At the MEAM (force field) level, δ-TiN ((001) in-plane biaxial strain of -1.5%) (remark: without LO-TO splitting) shows a top zone-centre optical mode of 513 cm^-1.

At the PBEsol level, HgZn3Se4 (space group Cm) shows a formation energy from the elements of -0.5 eV per atom.

According to PBE, B2 NiMn (space group Pm-3m) (-2% biaxial strain in the (001) plane) has a density of states within about 0.2 eV of the Fermi energy of 0.650 states/eV per atom, an average Fermi velocity of 3.924 10⁵ m/s, a spin polarization near E<sub>F</sub> of -54.42 %, a highest spin magnetic moment among all atomic sites of 3.539 μ_B and a half-trace of the in-plane stress tensor (compression negative) of 0.134 GPa.

According to r2SCAN, rhombohedral Hf<sub>6</sub>ZrC<sub>7</sub> (space group #166) has a density of states within about 0.4 eV of the Fermi energy of 0.129 states/eV per atom.

According to GFN1-xTB (tight binding), orthorhombic SnGe (space group #44) (under uniaxial strain of +2% in the [010] direction) has an atomic volume of 28 Å3/atom.

According to PBE, tetragonal LiBiGe<sub>2</sub>O<sub>6</sub> (space group #123) has an atomic volume of 11 Å3/atom.

At the r2SCAN level, orthorhombic FeCoB<sub>2</sub> (space group #31) shows a magnetic moment of 0.3 μB/atom.

According to r2SCAN, orthorhombic ZrGe<sub>2</sub>SiS<sub>8</sub> (space group #44) (at 4 GPa) has an atomic volume of 19 Å3/atom.

According to r2SCAN, orthorhombic HfZr<sub>2</sub>VN<sub>4</sub> (space group #25) (under uniaxial strain of +2.4% in the [010] direction) has a magnetic moment of 0.3 μB/atom.

According to rev-vdW-DF2, W2Se3Te (space group P3m1) (at 2 GPa) has a hole effective mass m<sub>h</sub>* harmonically averaged over directions of 0.946 mₑ.

According to HSE06, a two-dimensional crystal of Ge<sub>2</sub>SbScSe<sub>5</sub> (in-plane strain: -1%, biaxial) has a theoretical bandgap of 1.0 eV.

According to SCAN, tetragonal InGaSe<sub>2</sub> (space group #123) ((001) in-plane biaxial strain of +3%) (remark: doubtful) has an energy relative to the unstrained structure of 9.010 meV atom⁻¹.

According to PET-OMat-S (machine-learned potential), TaAg3 (space group Pm-3m) (+1.5% uniaxial strain along [111]) has an energy relative to the unstrained structure of 1.330 meV atom⁻¹ and a uniaxial stress (tension positive) of 1.485 GPa.

According to mBJ, monoclinic CuGaSeTe (space group #9) has a theoretical bandgap of 0.8 eV. As measured, CuGaSeTe (I-42d) has a band gap of 1.4 eV (film, optical transmittance and reflectance).

According to PBE, A15 V<sub>3</sub>Co (remark: doubtful) has a density of states within about 0.2 eV of the Fermi energy of 0.778 states/eV per atom.

According to r2SCAN, monoclinic AlInN<sub>2</sub> (space group #8) has an ε(0) of 10.